First-principles data

formula & space group & case & theory & V/N [Å3/atom] & measured \\
\hline
orthorhombic Os₂Si₃ & Pbcn & - & PET-MAD-S 1.6 (machine-learned potential) & 14.1 & volume 13.74 Å³/atom (diffraction) \\
MgCdS2 & P3m1 & - & GGA-PBE & 24.6 & - \\
tetragonal Li₂FeCuO₄ & I4̄m2 & -1.5% uniaxial strain along [001] & GGA-PBEsol & 8.4 & - \\
rhombohedral Sr₇NiPt₂O₁₂ & R32 & - & PBE+U & 14.7 & - \\